With PBEsol, we obtain for a neutral iridium vacancy in IrO$_3$ in R$\bar{3}$c (supercell size: 32 atoms, chemical potential limit: O-rich) a formation enthalpy of 4.16 eV.
With PBEsol, we obtain for a Mg$_4$SnSb(101) slab in P4/mmm (7.8 Å thick film) a surface energy γ of 0.45 J m-2.
Calculations on a CaHgO$_2$(11$\bar{2}$0) slab in P6$_3$/mmc (3.6 Å thick film) with PBEsol yield a CBM depth below vacuum of 2.67 eV.
With PBEsol, we obtain for a Hf$_2$Sb(001) slab in I4/mmm (4.7 Å thick film) a workfunction of 3.60 eV.
Calculations on a substitutional phosphorus impurity at the selenium site (6-fold site) in Sb$_{10}$Se$_3$ in R$\bar{3}$m (sublattice concentration 1/12) with rVV10 yield a density of states within about 0.4 eV of the Fermi energy of 0.183 states/eV per atom.
With r2SCAN, we obtain for a RhCo(001) slab in C2/m (8.6 Å thick film) (remark: doubtful: it includes the strain energy of another functional's geometry) a surface energy γ of 2.16 J m-2.
With PBEsol, we obtain for MgZr$_4$Rh$_5$ in P4/mmm a mean atomic volume of 16.8 Å³ per atom.
With LDA, we obtain for a VWPd$_4$(101) slab in P4/mmm (10.6 Å thick film) a total magnetic moment per atom of 0.07 μB per atom.
Experimentally, undoped CuInTe2 (I-42d) has a band gap of 1.06 eV. With HSE06, we obtain for Ga substituting for In in CuInTe2 in I-42d (1 in 8) a computed max. energy gap near E$_F$ of 1.081 eV and a computed HOMO-LUMO gap of 1.081 eV.
Calculations on a neutral native hydrogen interstitial in KSrRhH$_6$ in F$\bar{4}$3m (36-atom supercell) with LDA (remark: doubtful) yield a cell spin magnetic moment of 0.232 μ_B and a maximum atom-resolved spin moment of 0.073 μ_B.
With r²SCAN+D3(BJ)-ATM, we obtain for a neutral gallium vacancy (site 1 of 3) in ordered In$_{0.625}$Ga$_{0.375}$Se in Pm (32-atom supercell, referenced to the pure elements) (remark: doubtful: it includes the strain energy of another functional's geometry) a formation enthalpy of 2.50 eV.
With PET-OMAD-S (machine-learned potential), we obtain for LaHg$_2$ in P6/mmm (remark: doubtful: it relaxed to a cell whose proportions differ from the given one's by over 8%) an E$_{form}$ of -0.63 eV atom⁻¹.
With HSE12, we obtain for Sc$_2$W$_2$C$_3$ in C2/m a density of states within about 0.2 eV of the Fermi energy of 0.202 states/eV per atom.
Calculations on SrAlP$_2$O$_8$ in C2/m with PBEsol yield a mean atomic volume of 12.4 Å³ per atom.
Calculations on CaScPt2Ga2 in P-3m1 with HISS yield a density of states within about 0.4 eV of the Fermi energy of 0.432 states/eV per atom.
With PBEsol, we obtain for the (101) surface of Sc3Cu2Al in P4/mmm (9.2 Å film) a workfunction of 3.62 eV.
Calculations on a substitutional chlorine impurity at the oxygen site (next to 2 Mn and 1 Pd) in a sheet of MnPdO$_4$ (sublattice concentration 1/24) with r2SCAN (remark: not the ground state) yield a lattice parameter a of 2.973 Å, a lattice constant b of 5.130 Å, a thickness between the outermost atoms of 2.664 Å, an average distance from the impurity site to the 3 nearest atoms of 2.418 Å and an areal strain based on area per atom of 1.425 %.
With r²SCAN+rVV10, we obtain for TiCoGe in Pnma a computed band gap of 0.00 eV.
Calculations on a Pb$_3$SnS$_3$Se(11$\bar{2}$0) slab in R3m (6.3 Å thick film) with LDA (remark: doubtful: the cell's symmetry or starting geometry may have kept it from a lower structure) yield an ionisation energy of 4.72 eV.
With r2SCAN, we obtain for a substitutional indium impurity at the zinc site (next to 4 Se) in HgZn$_3$Se$_2$Te$_2$ in P3m1 (sublattice concentration 1/12) a lattice parameter a of 4.286 Å, a lattice parameter c of 14.04 Å, an average distance from the impurity site to the 4 nearest atoms of 2.748 Å and a change in average atomic volume of 2.530 %.
Calculations on CaNi$_4$Ga$_8$ in C2/m with r²SCAN+rVV10 yield a density of states within about 0.4 eV of the Fermi energy of 0.335 states/eV per atom.
With MN15-L, we obtain for antiperovskite K$_3$OBr a computed max. energy gap near E$_F$ of 0.736 eV and a computed HOMO-LUMO gap of 0.736 eV.
Calculations on a neutral Fe-on-Ga antisite in Fe3Ga in Pm-3n (32-atom cell) with PBEsol+DMFT yield a maximum PM-phase persistent d-shell moment of 1.775 μ_B and a largest instantaneous d-shell moment m$_{inst}$ of 2.358 μ_B.
With PBEsol, we obtain for the (110) surface of Pd2Au6Al in C2/m (5.8 Å film) (remark: doubtful) a density of states within about 0.2 eV of the Fermi energy of 0.325 states/eV per atom.